We ran PBEsol on P substituting for C (next to 4 Ta) in TaSiC2 in P3m1 (1 in 16) and found that its density of states within about 0.4 eV of the Fermi level is 0.260 states/eV per atom.
We ran LDA on YB6 in Pm-3m and found that its density of states within about 0.2 eV of the Fermi level is 0.118 states/eV per atom.
When MgZnSc4Se8 in F-43m is calculated with PBE (remark: doubtful: it includes the strain energy of another functional's geometry), the energy of mixing from MgSc2Se4 and ZnSc2Se4 in the I41/amd structure is 1.366 meV/atom.
We ran PBEsol on a neutral O interstitial in wurtzite MgO in P63mc (48-atom cell) and found that its largest shift of a host atom is 0.750 Å.
We ran PBEsol on the (110) surface of zinc-blende CdS in F-43m (6.3 Å film) and found that its calculated smallest direct gap is 1.727 eV. In experiments on bulk CdS (sphalerite, F-43m), the band gap is 2.42 eV (298 K).
When MnFe6(001) in C2/m (slab thickness = 16.9 Å) is calculated with SevenNet-l3i5 (machine-learned potential), the surface energy is 2.64 J/m2.
We ran HSE06@PBE on KMgBi in P4/nmm and found that its calculated smallest direct gap is 1.020 eV. Measurements on it find a band gap of 0.02 eV (single crystal, 5.2 K, scanning tunnelling spectroscopy).
We ran PBE on Cu2InAlO4 in C2/m and found that its bulk modulus is 139 GPa.